Calculated properties

Within GGA-PBEsol, the (11-20) surface of In3Ga2P2As3 (R3m) (8.3 Å film) is found to have a calculated smallest direct gap of 1.163 eV. Within PBE0@PBE, MgPb3I8 (P2/m) is found to have a calculated smallest direct gap of 3.892 eV. The (001) surface of SiGe (Pnma) (6.8 Å film, hydrogen-capped) was studied in rev-vdW-DF2, where its calculated smallest direct gap equals 0.966 eV. A free-standing 2D crystal of Hf2ZrTi2S10 (C2) (1L) was studied in rev-vdW-DF2, where its calculated smallest direct gap equals 0.956 eV. Within HSE06@PBE, the LaBiOSe2(1 0 0) surface (P4/nmm) (8.2 Å thick layer) is found to have a calculated smallest direct gap of 1.517 eV. Within r2SCAN meta-GGA, GeSiO4 (P-421m) is found to have a calculated smallest direct gap of 3.361 eV. HfTiO4 (I-4m2) was studied in HSE03, where its calculated smallest direct gap equals 3.733 eV. Within DFT-LDA, a sheet of Janus PtSSe (P3m1) (3 layers) (remark: doubtful: the gap is so narrow that the bands may be crossed or inverted) is found to have a calculated smallest direct gap of 0.721 eV. the CsCl-type RbBr(1 1 0) surface (Pm-3m) (11.5 Å thick layer) was studied in PBE0@PBE, where its calculated smallest direct gap equals 5.592 eV. Experimentally, bulk RbBr (Fm-3m) has an optical gap of 6.6 eV (lowest absorption peak). Within rVV10, a free-standing 2D crystal of Tl2O (R-3m) (1L) is found to have a calculated smallest direct gap of 0.964 eV. Within r2SCAN meta-GGA, the KAgSb2S4(1 0 0) surface (C2) (17.1 Å thick layer) is found to have a calculated smallest direct gap of 1.516 eV. Within r2SCAN+rVV10, a free-standing 2D crystal of GaS (R-3m) (3-layer-thick film) is found to have a calculated smallest direct gap of 2.229 eV. In the lab, GaS (3-layer polytype, R-3m) shows a band gap of 2.55 eV (film, room-temperature photoluminescence). Within r2SCAN meta-GGA, tetragonal LaVO4 (I41/amd) is found to have a calculated smallest direct gap of 3.436 eV. Within GGA-PBEsol, the ScAlO3(11-20) surface (R3c) (5.1 Å thick layer) is found to have a calculated smallest direct gap of 3.614 eV. Sc2Ge2S5 (P-3m1) was studied in DFT-LDA, where its calculated smallest direct gap equals 0.869 eV. The (001) surface of rock-salt ScN (Fm-3m) (11.3 Å film) was studied in r2SCAN+D3(BJ)-ATM, where its calculated smallest direct gap equals 0.371 eV. Experimentally, bulk ScN (rock-salt, Fm-3m) has a smallest direct gap of 2.1 eV. Within HSE06@PBE, the α-cristobalite SiO2(1 0 0) surface (P4_12_12) (7.6 Å thick layer) is found to have a calculated smallest direct gap of 7.504 eV. Experimentally, bulk SiO2 (P42/mnm) has an optical gap of 8.75 eV (single crystal, 290 K, optical absorption threshold). Within HSEsol, the chalcopyrite CuGaSe2(1 1 0) surface (12.0 Å thick layer) is found to have a calculated smallest direct gap of 1.754 eV. In the lab, bulk CuGaSe2 (I-42d) shows a band gap of 1.68 eV (bulk). Within WC, the (1 0 0) surface plane of rutile (TiO2) (4.6 Å thick layer) is found to have a calculated smallest direct gap of 3.234 eV. When bulk TiO2 (rutile, P42/mnm) is measured, the smallest direct gap is 3.2 eV. The (111) surface of Cu2O (Pn-3m) (12.2 Å film) was studied in PBE0+D3(BJ), where its calculated smallest direct gap equals 2.581 eV. As measured, bulk Cu2O (Pn-3m) has a band gap of 2.1 eV (298 K). the Ca2SeTe(11-20) surface (R-3m) (8.7 Å thick layer) was studied in DFT-LDA, where its calculated smallest direct gap equals 2.053 eV. Within PBE+D3, the SbBN2(11-20) surface (R3m) (8.6 Å thick layer) (remark: doubtful: the cells may differ in a second way, such as a distortion that only some of them made, so their differences needn't come from the stated change) is found to have a calculated smallest direct gap of 1.800 eV. Within HSEsol, a free-standing 2D crystal of GeSb2Se4 (R3m) (1L) is found to have a calculated smallest direct gap of 0.605 eV. the hexagonal GaP(11-20) surface (5.7 Å thick layer) was studied in HSE06@PBE, where its calculated smallest direct gap equals 2.226 eV. In the lab, GaP (P63mc) shows a band gap of 2.19 eV (nanostructure, film, 10 K, photoluminescence excitation).